- Mg2GaAl3O8 [R3m]: MACE-MPA-0 (machine-learned potential) volume 10 A^3/atom
- A15 Ti3Pt: HSE06 hybrid DFT volume 16 A^3/atom [experimental value: volume 15.91 Å³/atom (diffraction)]
- rhombohedral Sc2SiTe [R-3m, No. 166]: GGA-PBEsol volume 22 A^3/atom
- monoclinic MgTl2SiTe3Se [Cm, No. 8]: r2SCAN meta-GGA volume 31 A^3/atom
- orthorhombic IrGe [Pnma, No. 62]: PET-OMAD-S (machine-learned potential) volume 15 A^3/atom [experimental value: volume 15.37 Å³/atom (diffraction)]
- hexagonal Ca3Mg4 [P6_3/m, No. 176]: GGA-PBEsol volume 30 A^3/atom
- monoclinic MoRu6 [C2/m, No. 12]: r2SCAN meta-GGA volume 14 A^3/atom
- rhombohedral MgPt2Zn2Ga2 [R-3m, No. 166]: GGA-PBEsol volume 16 A^3/atom
- orthorhombic Sc2PSe [Pmmn, No. 59]: r2SCAN meta-GGA volume 20 A^3/atom
- NaBeSb [P4/nmm]: GGA-PBEsol volume 21 A^3/atom [experimental value: NaBeSb (P63/mmc): volume 23.10 Å³/atom (diffraction)]
- CoB [Cmcm]: MACE-MPA-0 (machine-learned potential) volume 8 A^3/atom [experimental value: CoB (Pnma): volume 7.86 Å³/atom (diffraction)]
- monoclinic Na2LaReN4 [C2, No. 5]: GGA-PBEsol volume 17 A^3/atom
- monoclinic Y2Ga2Se [C2/m, No. 12]: PET-MAD-S 1.6 (machine-learned potential) volume 22 A^3/atom
- orthorhombic MgZnO2 [Pmma, No. 51]: rigid-ion Morse (force field) volume 9 A^3/atom
- monoclinic RuZn3Cd3 [C2/m, No. 12]: r2SCAN meta-GGA volume 18 A^3/atom
- RbICl6 [R-3m]: r2SCAN meta-GGA volume 31 A^3/atom
- tetragonal URu2Si2 [I4/mmm, No. 139]: GGA-PBEsol (remark: not the ground state) volume 16 A^3/atom [experimental value: volume 17.16 Å³/atom (diffraction)]
- Hg3CdS2Te2 [Cm]: r2SCAN meta-GGA volume 31 A^3/atom
- tetragonal K2MgH4 [I4/mmm, No. 139]: optB88-vdW volume 16 A^3/atom [experimental value: volume 15.82 Å³/atom (diffraction)]
- tetragonal Pt2CoAl3 [P4/mmm, No. 123]: GGA-PBEsol volume 13 A^3/atom
- trigonal PtNiAl3 [P3m1, No. 156]: r2SCAN meta-GGA volume 15 A^3/atom
- orthorhombic Ba4La4Sb3As [Amm2, No. 38]: r2SCAN meta-GGA volume 37 A^3/atom
- monoclinic Y2Pt6Si [C2/m, No. 12]: PET-MAD-S 1.6 (machine-learned potential) volume 18 A^3/atom
- SrZnO2 [P3121]: r2SCAN meta-GGA volume 15 A^3/atom [experimental value: SrZnO2 (Pnma): volume 13.90 Å³/atom (diffraction)]
- orthorhombic RhPd5 [Cmmm, No. 65]: PET-OMAD-S (machine-learned potential) volume 14 A^3/atom
- tetragonal PbSnS2 [P4/mmm, No. 123]: GGA-PBEsol volume 25 A^3/atom
- monoclinic InAl2C [C2/m, No. 12]: r2SCAN meta-GGA volume 16 A^3/atom
- NbV2W3Mo6 [Cmmm]: r2SCAN meta-GGA volume 15 A^3/atom
- Ag4MoWO8 [F-43m]: SCAN+rVV10 volume 14 A^3/atom
- monoclinic Sb2TeSeBr2 [Pm, No. 6]: rVV10 volume 32 A^3/atom
- tetragonal Rh4GaAl3 [P4/mmm, No. 123]: PET-MAD-S 1.6 (machine-learned potential) volume 13 A^3/atom
- cubic NbCo3C4 [Pm-3m, No. 221]: HSE06 hybrid DFT volume 9 A^3/atom